formula  symmetry  case  functional  remark  result  experiment
trigonal HfOTe  #156  (112̄0) face, slab thickness = 8.8 Å  DFT (r2SCAN)  -  electron affinity 4.38 eV  -
HfZrN2  P-6m2  (11-20) surface, 6.3 Å film  DFT (PBEsol)  doubtful: it includes the strain energy of another functional's geometry  surface energy 2.71 J/m²  -
tetragonal CaMnCoP₂  #119  neutral antisite Co on the Mn sublattice, 25 atoms per supercell, pure elements as reference  DFT (PBE)  doubtful: it includes the strain energy of another functional's geometry  defect formation energy -0.12 eV  -
BiIr2NbS8  -  neutral Ir vacancy (site 2 of 2) in a sheet, 36-atom cell  DFT (r2SCAN)  -  ionization potential 5.85 eV  -
monoclinic NaAgH₂F₄  #12  (010) face, slab thickness = 8.8 Å  DFT (LDA)  -  ionization potential 6.08 eV  -
face-centered cubic palladium  -  (001) face, slab thickness = 9.9 Å  DFT (PBE)  -  mean distance to the nearest neighbour 2.768 Å; distance between the film's outermost nuclei 7.803 Å; shortest distance between two atoms 2.765 Å  -
trigonal TaMoS₂Se₂  #156  neutral antisite Se on the Mo sublattice, cell size N_atoms = 24  optB88-vdW  -  density of states within about 0.4 eV of the Fermi level 0.503 states/eV per atom  -
monoclinic Al₂Cu  #10  (001) face, slab thickness = 6.5 Å  DFT (PBEsol)  -  mean distance to the nearest neighbour 2.632 Å; distance between the film's outermost nuclei 4.718 Å; shortest distance between two atoms 2.552 Å  -
trigonal BaNbSbO₆  #149  -  revPBE  -  energy of formation -2.23 eV per atom  -
orthorhombic Ba₂SnO₄ (barium orthostannate)  #55  -  MACE-MPA-0 (machine-learned potential)  -  elastic Debye temperature 307.8 K  -
rutile TiO2  P42/mnm  (001) surface, 5.9 Å film  MACE-MPA-0 (machine-learned potential)  -  surface energy 0.85 J/m²  TiO2 (rutile, P42/mnm): mean surface energy = 2.2 J/m² (calorimetry)
PbHgSTe  R3m  neutral Pb-on-Hg antisite, 32-atom cell, from the pure elements  DFT (r2SCAN)  -  defect formation energy -0.13 eV  -
half-Heusler TiPtGe  -  neutral antisite Pt on the Ti sublattice, 24 atoms per supercell, pure elements as reference  DFT (PBE)  -  defect formation energy 3.77 eV  -
cubic Laves phase ZrV₂  -  Sc-for-Zr substitution, sublattice concentration 1/8  DFT (r2SCAN)  doubtful  density of states within about 0.4 eV of the Fermi level 1.797 states/eV per atom  -
tetragonal CaPd₂Si₂  #139  (100) face, slab thickness = 4.2 Å  PET-OMAD-S (machine-learned potential)  -  surface energy 1.20 J/m²  -
VF2  P42/mnm  under +0.5% of biaxial strain in the (001) plane  PW91  -  calculated widest gap near the Fermi level 0.841 eV; calculated gap between filled and empty levels 0.841 eV  -
Zr2N2ClBr  R3m  sheet, 1 layer  DFT (LDA)  -  cleavage energy 0.16 J/m²  -
tetragonal Ba₂AlTaO₆ (barium aluminum tantalate)  #123  Si-for-Al substitution, sublattice concentration 1/4  DFT (PBE)  -  lattice constant a 4.063 Å; lattice constant c 7.928 Å; mean distance from the doped site to its 6 nearest neighbours 1.878 Å; change in volume per atom -0.512 %  -
ZrRe2  P63/mmc  -  DFT (PBEsol)  doubtful: the average over energy may be far from the value at the Fermi level itself, and can even change the other way  density of states within about 0.4 eV of the Fermi level 0.927 states/eV per atom  -
β-gallium(II) sulfide  #194  2D slab, layer count 4  DFT (LDA)  -  ionization potential 5.95 eV  GaS (P63/mmc): ionisation energy = 6.5 eV (ultraviolet photoemission in ultrahigh vacuum)
trigonal GaSc₂N₃  #156  neutral Ga-site vacancy (site 1 of 2), 36 atoms per supercell, pure elements as reference  MACE-MPA-0 (machine-learned potential)  -  defect formation energy 3.93 eV  -
rhombohedral NaLiTaNbO₆  #146  -  DFT (LDA)  -  energy of formation -3.01 eV per atom  -
cubic Cd₃ZnSe₄  #215  In-for-Zn substitution, sublattice concentration 1/4  DFT (PBEsol)  -  substitution energy 0.87 eV  -
Si3C2Ge  I-4m2  (100) surface, 9.8 Å film  DFT (PBEsol)  -  density of states within about 0.2 eV of the Fermi level 0.135 states/eV per atom  -
monoclinic Sc₃B₅AsP₇  #6  -  DFT (PBEsol)  -  mean distance from As to its nearest neighbour 1.997 Å; mean distance from P to its nearest neighbour 1.946 Å  -
ScNbPTe2  R3m  -  PBE+D3(BJ)  -  energy of formation -0.91 eV per atom  -
cubic CsRbGeF₆  #216  -  SevenNet-l3i5 (machine-learned potential)  -  energy of formation -2.80 eV per atom  -
InGaSe2  P63mc  -  PET-MAD-S 1.6+D3(BJ) (machine-learned potential)  without LO-TO splitting  top optical phonon 267 cm⁻¹  -
orthorhombic BN (boron nitride)  #42  2D slab, 1-layer-thick film  rev-vdW-DF2  -  cleavage energy 0.34 J/m²  -
hexagonal Re₂C  #194  (101̄0) face, slab thickness = 5.0 Å  DFT (PBE)  -  surface energy 3.04 J/m²  -
2H-AuAlO₂  -  (112̄0) face, slab thickness = 5.9 Å  DFT (PBE)  -  ionization potential 5.27 eV  -
monoclinic Sn₄GeSeTe₄  #8  neutral antisite Ge on the Te sublattice (site 3 of 4), cell size N_atoms = 30  DFT (PBEsol)  doubtful  net spin moment of the cell 0.206 μB; largest spin moment on one atom 0.021 μB  -